DFT results

compound & space group & system & theory & remark & result & experimental value \\
\hline
rhombohedral GeSb2Te4 & No. 160 & 2D slab, 2-layer-thick film & r²SCAN+rVV10 & - & cleavage energy 0.35 J/m2 & - \\
hexagonal Zr6FeTeS & No. 174 & - & LAK & - & density of states within about 0.4 eV of the Fermi level 0.759 states/eV per atom; energy of mixing from Zr6FeTe2 and Zr6FeS2 in the P-62m structure 4.997 meV/atom & - \\
monoclinic PdNiSi2 & No. 4 & - & PBEsol & - & formation energy -0.44 eV/atom & - \\
BaMnGe & P4/nmm & - & r2SCAN & doubtful: this method may have relaxed the cell to another structure than the given one & density of states within about 0.2 eV of the Fermi level 0.658 states/eV per atom; spin polarisation near the Fermi level -13.40 %; largest spin moment on one atom 2.768 μB & ordered moment = 3.7 μB (for Mn, by neutron diffraction) \\
LiGaTe2 & - & film with its surfaces parallel to the (11-20) planes, roughly 11 angstroms thick, using the ordered phase's crystallographic axes, outermost tellurium atoms replaced by sulfur & vdW-DF-C09 & - & electron affinity 4.32 eV & - \\
orthorhombic Cs3OCl & No. 62 & (010) slab, 9.0 Å thick film & LDA & - & electron affinity 0.60 eV & - \\
monoclinic ordered PtS0.5Se1.5 & No. 6 & 2D slab, 1 monolayer & optB88-vdW & doubtful & ionization potential 6.17 eV & - \\
rhombohedral ordered AlP0.5As0.5 & No. 160 & (11-20) slab, 3.9 Å thick film & PBE0@PBE & - & ionization potential 6.65 eV & - \\
monoclinic HfSe2 & No. 14 & (001) slab, 9.9 Å thick film & RPBE & - & ionization potential 5.16 eV & - \\
ScInGa2O6 & P-3m1 & neutral O vacancy (next to 1 Ga and 3 Sc), 30-atom cell & PBEsol & - & mean outward shift of the defect site's first shell of neighbours -0.056 Å; largest shift of a host atom 0.616 Å & - \\
Al2O3 & R3m & (11-20) surface, 9.0 Å film & r2SCAN & - & surface energy 1.70 J/m2 & Al2O3 (phase not stated): mean surface energy = 0.905 J/m² (polycrystal) \\
tetragonal RuIrGaAl & No. 99 & (110) slab, 8.5 Å thick film & PBEsol & - & mean distance to the nearest neighbour 2.550 Å; distance between the film's outermost nuclei 6.663 Å; shortest distance between two atoms 2.523 Å & - \\